Calculated properties

We ran PET-OMat-S (machine-learned potential) on tetragonal MnZn2 in P4/mmm (remark: not the ground state; without LO-TO splitting) and found that its highest phonon wavenumber at q = 0 (without LO–TO splitting) is 262 cm^-1.
We ran MACE-MPA-0+D3(BJ) (machine-learned potential) on triclinic C14H10Cl4FeO2S7 in P-1 (remark: without LO-TO splitting) and found that its highest phonon wavenumber at q = 0 (without LO–TO splitting) is 3115 cm^-1.
When BaSc2Te4O12 in P-1 is calculated with MACE-MPA-0 (machine-learned potential) (remark: without LO-TO splitting), the highest phonon wavenumber at q = 0 (without LO–TO splitting) is 766 cm^-1.
We ran DFT-PBEsol on rhombohedral Sc4PtCo2Ga in R-3m (remark: without LO-TO splitting) and found that its highest phonon wavenumber at q = 0 (without LO–TO splitting) is 264 cm^-1.
We ran DFT-HSE06 on orthorhombic VIrRhCo in Pmmm (remark: without LO-TO splitting) and found that its highest phonon wavenumber at q = 0 (without LO–TO splitting) is 275 cm^-1.
When orthorhombic Mo4Co2NiAg in Pmm2 is calculated with DFT-PBEsol (remark: without LO-TO splitting), the highest phonon wavenumber at q = 0 (without LO–TO splitting) is 270 cm^-1.
When CrRuFeGa in F-43m is calculated with PET-OMat-S (machine-learned potential) (remark: without LO-TO splitting), the highest phonon wavenumber at q = 0 (without LO–TO splitting) is 240 cm^-1.
We ran MACE-MPA-0 (machine-learned potential) on cubic Y6In2O in Fm-3m (remark: without LO-TO splitting) and found that its highest phonon wavenumber at q = 0 (without LO–TO splitting) is 258 cm^-1.
When body-centered tetragonal NbO2 in I41/a (external pressure of 6 GPa) is calculated with DFT-PBEsol (remark: without LO-TO splitting), the highest phonon wavenumber at q = 0 (without LO–TO splitting) is 787 cm^-1.
We ran PET-OMat-S (machine-learned potential) on rhombohedral PbCd4Se5 in R3m (remark: without LO-TO splitting) and found that its highest phonon wavenumber at q = 0 (without LO–TO splitting) is 182 cm^-1.
When C4H12Br4FeP in F-43m (-1% biaxial strain in the (001) plane) is calculated with r²SCAN+D3(BJ) (remark: without LO-TO splitting), the highest phonon wavenumber at q = 0 (without LO–TO splitting) is 3138 cm^-1.
When tetragonal SrS3 in P-421m is calculated with MACE-MPA-0 (machine-learned potential) (remark: without LO-TO splitting), the highest phonon wavenumber at q = 0 (without LO–TO splitting) is 426 cm^-1.
When hexagonal ScHfNi4Al2 in P-6m2 is calculated with SevenNet-l3i5 (machine-learned potential) (remark: without LO-TO splitting), the highest phonon wavenumber at q = 0 (without LO–TO splitting) is 327 cm^-1.
When orthorhombic Au4AgGa in Cmmm is calculated with DFT-HSE06 (remark: without LO-TO splitting), the highest phonon wavenumber at q = 0 (without LO–TO splitting) is 152 cm^-1.
We ran rVV10 on triclinic C10H20N6NiO8S2 in P-1 (external pressure of 2 GPa) (remark: without LO-TO splitting) and found that its highest phonon wavenumber at q = 0 (without LO–TO splitting) is 3215 cm^-1.
When cubic ZrB12 in Fm-3m is calculated with DFT-r2SCAN (remark: without LO-TO splitting), the highest phonon wavenumber at q = 0 (without LO–TO splitting) is 1097 cm^-1. In the lab, it shows a highest zone-centre phonon of 1090 cm⁻¹ (single crystal, polarised Raman scattering).
When tetragonal Ta2W2Ir in I4/mmm is calculated with PET-OMat-S (machine-learned potential) (remark: without LO-TO splitting), the highest phonon wavenumber at q = 0 (without LO–TO splitting) is 197 cm^-1.
We ran MACE-MPA-0+D3(BJ) (machine-learned potential) on Cs3ReO4 in I-42m (remark: doubtful: it relaxed to a cell whose proportions differ from the given one's by over 8%; without LO-TO splitting) and found that its highest phonon wavenumber at q = 0 (without LO–TO splitting) is 798 cm^-1.
We ran PET-OMat-S (machine-learned potential) on trigonal Al3NiPt in P3m1 (remark: without LO-TO splitting) and found that its highest phonon wavenumber at q = 0 (without LO–TO splitting) is 370 cm^-1.
We ran MACE-MPA-0 (machine-learned potential) on orthorhombic Ca2Pd2Zn in Immm (remark: without LO-TO splitting) and found that its highest phonon wavenumber at q = 0 (without LO–TO splitting) is 178 cm^-1.
When N-Nb2O5 in C2/m is calculated with DFT-PBEsol (remark: without LO-TO splitting), the highest phonon wavenumber at q = 0 (without LO–TO splitting) is 1000 cm^-1. As measured, Nb2O5 (H, P2/m) has a highest zone-centre phonon of 995 cm⁻¹ (298 K).
We ran DFT-PBEsol on orthorhombic Mg2AgH5 in Cmcm (remark: without LO-TO splitting) and found that its highest phonon wavenumber at q = 0 (without LO–TO splitting) is 1763 cm^-1.
When monoclinic C4H9Cl2F3O3PSeSb in P21/c is calculated with r²SCAN+D3(BJ) (remark: without LO-TO splitting), the highest phonon wavenumber at q = 0 (without LO–TO splitting) is 3171 cm^-1.
When Ta3Nb3W4Mo4 in Amm2 (Amm2 order with 67% unlike pairs) is calculated with DFT-PBEsol (remark: without LO-TO splitting), the highest phonon wavenumber at q = 0 (without LO–TO splitting) is 263 cm^-1.